DFT results

Formula  Symmetry  Case  Method  Remark  Result  experimental value
HfGeSi₄N₈  Pm  -  PBEsol  doubtful  hole effective mass (harmonic mean over directions) 1.520 m_0  -
bcc Tl  -  -  PBEsol  -  ⟨v_F⟩ 12.16 10⁵ m/s  -
pyrochlore La₂Hf₂O₇  Fd3̄m  N_O (next to 4 La), 1 out of 28  MACE-MPA-0 (machine-learned potential)  -  ΔE_sub 4.72 eV  -
ordered Si₀.₅Ge₀.₅O₂ (010) surface  Cmmm  film thickness 15.5 Å  LAK  doubtful: it includes the strain energy of another functional's geometry  surface energy σ 1.29 J/m²  -
ordered Sc₀.₆In₀.₄N  C2/m  Co_In, 1 out of 6  MACE-MPA-0 (machine-learned potential)  -  ΔE_sub 0.84 eV  -
AlN (101̄0) surface  -  film thickness 16.3 Å  r2SCAN  -  electron affinity (EA) 2.64 eV  AlN (wurtzite, P63mc): electron affinity 1.9 eV (298 K)
Nb₂CN  P6̄m2  Sb_Nb, 25% Sb doping  PBEsol  -  density of states within about 0.4 eV of the Fermi energy 0.441 states/eV per atom  -
ZnSiPAs  R3m  -  PET-OMat-S (machine-learned potential)  -  E_f -0.20 eV/atom  -
ordered Ge₀.₃₇₅Si₀.₆₂₅  Pm  -  PBE  -  lattice constant a 6.822 Å; b 3.949 Å; c lattice constant 6.827 Å  -
BiSbTe₃  R3m  -  PBE+D3(BJ)  -  lattice constant a 4.330 Å; c lattice constant 30.04 Å; calculated density 7.287 g/cm³; mean distance to the closest neighbouring atom 3.064 Å; mean spacing of neighbouring layers 10.01 Å  -
1T-CrTe2  P-3m1  -  LDA  -  net spin moment 0.83 μB per atom  saturation moment per atom 0.7 μB (magnetisation)
chalcopyrite AgInS2  I-42d  -  PBEsol  -  lattice constant a 5.800 Å; c lattice constant 11.33 Å; calculated density 4.999 g/cm³; mean distance to the closest neighbouring atom 2.484 Å; min. internuclear distance 2.476 Å  a = 5.828, c = 11.19 Å (chalcopyrite, L.T., 298 K), density 5 g/cm³ (chalcopyrite, X-ray)